DFT-r2SCAN run on In2GaAl3Sb6 in Pmm2, Zn substituting for Al (site 1 of 2), 1 in 6 finished: lattice constant a = 4.434 Å, lattice constant b = 13.23 Å, c lattice constant = 6.336 Å, mean dopant-site bond length (CN = 4) = 2.648 Å, relative change in volume per atom = -0.540 %
DFT-r2SCAN run on BaGe3Pt in I4mm, #107, Ge-site Ga (GaGe) (5-fold site), substituted fraction x = 1/15 finished: lattice constant a = 4.588 Å, c lattice constant = 10.30 Å, mean dopant-site bond length (CN = 5) = 2.714 Å, relative change in volume per atom = 0.035 %
DFT-r2SCAN run on Nb4O5 in P42/nmc, #137 finished: lattice constant a = 6.662 Å, c lattice constant = 4.810 Å [experiment: a = 6.651, c = 4.814 Å (diffraction)]
DFT-r2SCAN run on In8P5Sb3 in P1, As substituting for Sb (site 1 of 3), 1 in 6 finished: lattice constant a = 4.320 Å, lattice constant b = 7.503 Å, c lattice constant = 14.39 Å, mean dopant-site bond length (CN = 4) = 2.647 Å, relative change in volume per atom = -1.341 %
DFT-r2SCAN run on Al2As3Ga2Sb in Cm, #8, Sb-site Ge (GeSb) (site 2 of 2), substituted fraction x = 1/6 finished: lattice constant a = 7.043 Å, lattice constant b = 4.068 Å, c lattice constant = 26.93 Å, mean dopant-site bond length (CN = 4) = 2.420 Å, relative change in volume per atom = -1.130 %
rVV10 run on SSb in P-3m1, #164, Sb-site Si (SiSb) (site 2 of 3), substituted fraction x = 1/24 finished: lattice constant a = 4.048 Å, c lattice constant = 22.43 Å, mean dopant-site bond length (CN = 6) = 2.772 Å, relative change in volume per atom = 0.507 %
DFT-PBEsol run on Heusler Co2MnSi finished: lattice constant a = 5.560 Å, volumetric mass density = 7.764 g/cm^3, ⟨d_NN⟩ = 2.407 Å, avg. distance from Si to its 8 NNs = 2.407 Å [experiment: a = 5.654 Å]
DFT-PBEsol run on diiron nitride in P-31m, #162 finished: lattice constant a = 4.661 Å, c lattice constant = 4.293 Å [experiment: a = 4.787, c = 4.42 Å (diffraction)]
DFT-r2SCAN run on HfO8SiTi2 in P2/m, #10 finished: lattice constant a = 4.521 Å, lattice constant b = 2.974 Å, c lattice constant = 9.159 Å
DFT-r2SCAN run on ditantalum silicide in I4/mcm, #140, Ta-site Al (AlTa), substituted fraction x = 1/16 finished: lattice constant a = 6.174 Å, c lattice constant = 5.015 Å, mean dopant-site bond length (CN = 15) = 3.005 Å, relative change in volume per atom = -0.501 %
DFT-r2SCAN run on NbIr in P4/mmm, Li substituting for Ir, 1 in 16 finished: lattice constant a = 2.868 Å, c lattice constant = 3.858 Å, mean dopant-site bond length (CN = 12) = 2.859 Å, relative change in volume per atom = 0.210 %
DFT-r2SCAN run on MoNbW2 in F-43m, #216, W-site Ta (TaW) (next to 4 Mo and 4 W), substituted fraction x = 1/16 finished: lattice constant a = 6.392 Å, mean dopant-site bond length (CN = 8) = 2.790 Å, relative change in volume per atom = 0.396 %
DFT-r2SCAN run on Rb2MgMnF6 in Fm-3m, Au substituting for Mg, 1 in 4 finished: lattice constant a = 8.396 Å, mean dopant-site bond length (CN = 6) = 2.285 Å, relative change in volume per atom = 4.131 %
DFT-PBEsol run on Fe4Ni3Rh in Pmma, #51 finished: lattice constant a = 8.216 Å, lattice constant b = 5.039 Å, c lattice constant = 4.352 Å
DFT-r2SCAN run on Mg3Nb6O11 in P-3m1, #164, Nb-site Li (LiNb), substituted fraction x = 1/12 finished: lattice constant a = 6.018 Å, c lattice constant = 7.425 Å, mean dopant-site bond length (CN = 5) = 2.101 Å, relative change in volume per atom = -1.125 %
DFT-r2SCAN run on CsRbCd2Sb2 in P4mm, Si substituting for Sb (site 1 of 2), 1 in 8 finished: lattice constant a = 4.870 Å, c lattice constant = 8.945 Å, mean dopant-site bond length (CN = 4) = 2.775 Å, relative change in volume per atom = -1.934 %